Calculated properties

tetragonal IrPtAg3Al5 in #99, in the IrPtNi3Al5 lattice by DFT (r2SCAN) => calculated band gap Eg 0.0 eV
monoclinic bismuth trioxide, +3% (001) biaxial strain by DFT (r2SCAN) => atomic volume 17 Å³ per atom [observed: unstrained Bi2O3 (P21/c): volume 16.51 Å³/atom (diffraction)]
TaNbPd4 in Cmmm by DFT (r2SCAN) => unit cell dimension a 4.753 Å, unit-cell parameter b 8.416 Å, unit-cell edge length c 4.753 Å, theoretical density 12.22 g/cm3, average nearest-neighbor distance ⟨dNN⟩ 2.742 Å, minimum distance from Nb to its nearest neighbors 2.743 Å
orthorhombic VFeCoNi in #47 by DFT (r2SCAN) (remark: doubtful) => ΔEf -0.1 eV/atom